Calculated properties

formula  space group  method  cell volume per atom [Å³ per atom]  expt.
ordered Hf0.5Ti0.5O2  P2_1/m  RPBE  11.4  -
HfTaSe2Te2  Pm  PBE+D3(BJ)  24.6  -
hcp copper  -  DFT (LDA)  10.9  Cu (Fm-3m): volume 11.58 Å³/atom (diffraction)
Pt6TaGeSi  P-6  DFT (PBEsol)  15.4  -